Simulation summary

Within GGA-PBEsol, tetragonal RhNi4 (space group I4/mmm, no. 139) ((001) in-plane biaxial strain of +1%) is found to have a lattice constant a of 2.559 Å, a unit cell dimension c of 17.13 Å, a volumetric mass density of 9.998 g/cc, a mean NN distance of 2.466 Å, a minimum first-shell distance around Ni of 2.434 Å and a maximum first-shell bond length around nickel of 2.563 Å.
Within GGA-PBEsol, hexagonal Ti3Se4 (space group P63/m, no. 176) is found to have a lattice constant a of 9.798 Å, a unit cell dimension c of 3.499 Å, a volumetric mass density of 5.247 g/cc and a mean NN distance of 2.532 Å.
V2Pt3 (space group Immm) (at 1.5 GPa) was studied in r²SCAN, where its lattice constant a equals 2.705 Å, its unit-cell edge length b equals 3.819 Å, its unit cell dimension c equals 13.79 Å, its volumetric mass density equals 16.01 g/cc, its mean NN distance equals 2.659 Å and its minimum first-shell distance around Pt equals 2.652 Å.
monoclinic Ta6W (space group C2/m, no. 12) ((010) in-plane biaxial strain of +4.5%) was studied in r²SCAN, where its lattice constant a equals 10.89 Å, its unit-cell edge length b equals 3.110 Å, its unit cell dimension c equals 7.715 Å, its volumetric mass density equals 16.31 g/cc, its mean NN distance equals 2.836 Å and its minimum first-shell distance around W equals 2.811 Å.
Within r²SCAN, hexagonal Ti2SnN (space group P63/mmc, no. 194) ((0001) in-plane biaxial strain of -2%) is found to have a lattice constant a of 3.094 Å, a unit cell dimension c of 13.73 Å, a volumetric mass density of 6.665 g/cc, a mean NN distance of 2.313 Å, a minimum first-shell distance around N of 2.111 Å and a maximum first-shell bond length around nitrogen of 2.111 Å.
orthorhombic VS2 (vanadium(IV) sulfide) (space group Fmm2, no. 42) was studied in r2SCAN+D3(BJ), where its lattice constant a equals 3.176 Å, its unit-cell edge length b equals 12.15 Å, its unit cell dimension c equals 5.475 Å, its volumetric mass density equals 3.618 g/cc and its mean NN distance equals 2.350 Å.
Within r²SCAN, hexagonal V3ZnN2 (space group P63/mmc, no. 194) is found to have a lattice constant a of 2.859 Å, a unit cell dimension c of 17.93 Å, a volumetric mass density of 6.442 g/cc and a mean NN distance of 2.114 Å.
tetragonal Sr2NiO3Cl (space group P4/nmm, no. 129) was studied in r²SCAN, where its lattice constant a equals 3.823 Å, its unit cell dimension c equals 14.64 Å, its volumetric mass density equals 4.926 g/cc and its mean NN distance equals 2.232 Å. In the lab, it shows a = 3.839, c = 14.364 Å (4 K, neutron powder diffraction).
Within r2SCAN+D3(BJ), ZrSn2S6 (space group P-31c) is found to have a lattice constant a of 6.366 Å, a unit cell dimension c of 11.90 Å, a volumetric mass density of 4.145 g/cc and a mean NN distance of 2.568 Å.
cubic Ba2HfNbO6 (space group Fm-3m, no. 225) was studied in r²SCAN, where its lattice constant a equals 8.261 Å, its volumetric mass density equals 7.564 g/cc, its mean NN distance equals 2.223 Å, its minimum first-shell distance around O equals 2.043 Å and its maximum first-shell bond length around oxygen equals 2.087 Å.
Within r2SCAN+D3(BJ), hexagonal SnTe2 (tin ditelluride) (space group P63mc, no. 186) (-1.5% strain applied along the [0001] axis) is found to have a lattice constant a of 4.167 Å, a unit cell dimension c of 12.54 Å, a volumetric mass density of 6.582 g/cc, a mean NN distance of 2.968 Å, a minimum first-shell distance around Sn of 2.963 Å and a maximum first-shell bond length around tin of 2.978 Å.
L12 YPt3 (space group Pm-3m, no. 221) was studied in r²SCAN, where its lattice constant a equals 4.099 Å, its volumetric mass density equals 16.26 g/cc and its mean NN distance equals 2.898 Å. When it is measured, a = 4.069 Å (diffraction).
rhombohedral HgGa4As4S (space group R3m, no. 160) was studied in r²SCAN, where its lattice constant a equals 4.025 Å, its unit cell dimension c equals 49.86 Å, its volumetric mass density equals 5.779 g/cc and its mean NN distance equals 2.431 Å.
Within r²SCAN, LaPdCuLi (space group R3m) is found to have a lattice constant a of 4.342 Å, a unit cell dimension c of 14.79 Å, a volumetric mass density of 6.516 g/cc, a mean NN distance of 2.672 Å, a minimum first-shell distance around Li of 2.567 Å and a maximum first-shell bond length around lithium of 2.569 Å.
orthorhombic Pb6S2SeTe3 (space group Pmmm, no. 47) was studied in r²SCAN, where its lattice constant a equals 4.465 Å, its unit-cell edge length b equals 6.318 Å, its unit cell dimension c equals 13.40 Å, its volumetric mass density equals 7.771 g/cc and its mean NN distance equals 3.140 Å.
Within r²SCAN, tetragonal Nb4N3 (-1.5% strain applied along the [110] axis) is found to have a lattice constant a of 4.376 Å, a unit cell dimension c of 8.634 Å, a volumetric mass density of 8.311 g/cc, a mean NN distance of 2.172 Å, a minimum first-shell distance around Nb of 2.158 Å and a maximum first-shell bond length around niobium of 2.238 Å. In the lab, unstrained Nb4N3 (γ, I4/mmm) shows a = 4.386, c = 8.683 Å. In the lab, unstrained NbN0.75 (alloy, tetragonal, I4/mmm) shows a density of 8.32 g/cm³ (300 K, 42.9 at.% N).